r2SCAN+D4 predicts that tetragonal Si3C2S2 in P-4m2, no. 115 has a volume of 14 Å^3/atom.

r2SCANh gives orthorhombic MgSiN2 a theoretical direct band gap of 6.00 eV, a ρ of 3.17 g/cm^3 and a formation energy with respect to competing phases of -216 meV per atom. As measured, it has a density of 3.12 g/cm³ (X-ray density, X-ray powder diffraction). As measured, MgSiN2 (Pna21) has a smallest direct gap of 6.35 eV (film, optical transmittance).

r2SCAN gives cubic Ni8TlF24 in Pm-3, no. 200 (wavelength: 555, thickness: 200) a difference in reflectivity between polarization directions at a wavelength of 555 nm of 0 points.

r2SCAN predicts that Ba8Zr7TiO24 in Pm-3m has a magnetic moment per atom of 0.0 μB per atom.

r2SCAN predicts that wurtzite LiF in P63mc has a theoretical bandgap of 8.6 eV. Experimentally, LiF (Fm-3m) has a band gap of 13.7 eV (single crystal, optical absorption).

r2SCAN+rVV10 predicts that the (110) surface of KSnAsTe in P4/mbm has a specific surface energy of 0.3 J m⁻².

vdW-DF-cx predicts that Bi2In2Te5 in P-3m1 has a ρ of 7.44 g/cm^3, a formation energy with respect to competing phases of 50 meV per atom and a density of states at the Fermi energy of 0.46 per eV per atom.

r2SCAN gives hexagonal Li4O3 in P-6m2, no. 187 an εs of 23.

r2SCAN gives orthorhombic Lu2CaO4 in Pnma, no. 62 an E_f of -3.6 eV per atom.

r2SCAN predicts that monoclinic Zn8Si18O47B2 in C2, no. 5 has a ρ of 2.86 g/cm^3, a formation energy with respect to competing phases of 38 meV per atom and a cohesive energy of 5.90 eV per atom.

r2SCAN gives rhombohedral TaLuC2 in R-3m, no. 166 a ρ of 12.68 g/cm^3, a formation energy with respect to competing phases of -97 meV per atom, a cohesive energy of 7.63 eV per atom and a density of states at the Fermi energy of 0.13 per eV per atom.

r2SCAN predicts that rhombohedral Y4P2S in R-3m, no. 166 has a maximum on-site magnetic moment of 0.08 Bohr magnetons, a saturation magnetic polarisation Js of 0.00 T and a magnitude of the spin polarization at the Fermi level of 0.00 %.

HSE06 gives dimorphite (As4S3) a theoretical direct band gap of 2.89 eV.

r2SCAN gives yttrium aluminum garnet (Al5Y3O12) a bulk elastic modulus of 187 GPa. Experiment gives it a bulk modulus of 185 GPa (garnet, single crystal).

r2SCAN predicts that cubic PtAsP in P2_13, no. 198 has a shear modulus μ of 115 GPa and a Young's modulus E of 282 GPa.

r2SCAN gives CaHfO3 in R-3 a volume of 13 Å^3/atom.